Simulation summary

In2Cu2Au2NiCo (Pmmm, #47), (2+2) SL
functional: GGA-PBEsol
remark: not the ground state
net moment: 0.08 μB/atom

MnFe6Pt (Pmm2)
functional: GGA-PBEsol
net moment: 2.11 μB/atom

Mn2CoSn intermetallic (F-43m, #216)
functional: GGA-PBEsol
remark: doubtful
net moment: 0.75 μB/atom
expt.: saturation moment per atom 0.745 μB (polycrystal, 5 K, SQUID)

Mn2SSe2, sheet, bilayer, 180° twist, Se on top of Se
functional: r²SCAN
net moment: 1.60 μB/atom

GdCu2 (Imma)
functional: r²SCAN
net moment: 2.49 μB/atom

Na2TiCrSe4 (sodium titanium chromium selenide) (P2/m, #10)
functional: MN15-L
net moment: 0.50 μB/atom

UPt4Sn intermetallic (F-43m, #216)
functional: HSE
net moment: 0.39 μB/atom

FePdNi2 (P4/mmm)
functional: AM05
net moment: 1.16 μB/atom

Mn4Fe2Pb3Ge3 (Pmma), 2 + 2 superlattice
functional: r²SCAN
net moment: 1.18 μB/atom

VGd2AsO8 (Pmma, #51), (2+2) SL
functional: HISS
net moment: 1.17 μB/atom

ZnMnSr2O2S2 (P3m1, #156)
functional: WC
net moment: 0.62 μB/atom

CoNi intermetallic (P4/nmm, #129), (4+4) SL
functional: GGA-PBEsol
net moment: 1.10 μB/atom
expt.: CoNi (alloy, Fm-3m): saturation moment per atom 1.235 μB (magnetic induction)

GdYRu2Pd2 (Pmma), 2 + 2 superlattice
functional: GGA-PBEsol
net moment: 1.17 μB/atom

FeAlAgCuS4 (I-4, #82), (1+1) SL
functional: MVS
remark: not the ground state
net moment: 0.62 μB/atom

nickel
functional: DFT-LDA
net moment: 0.60 μB/atom
expt.: saturation moment per atom 0.61 μB (fcc)

Zn4EuBaSi3Ge (Amm2, #38), (1+1) SL
functional: MGGAC
net moment: 0.69 μB/atom